Formula	Space group	Case	Theory	Result	lab value
HFeO2	P-1	at 2 GPa	r²SCANh	largest spin moment on one atom 4.127 μB	HFeO2 (Pnma) at ambient pressure: ordered moment 3.64 μB (for Fe, 64.8 K, neutron powder diffraction)
Sn5MgO6	P4mm	+0.75% biaxial strain in the (001) plane	SCAN	mean electron effective mass 0.37 m_e	-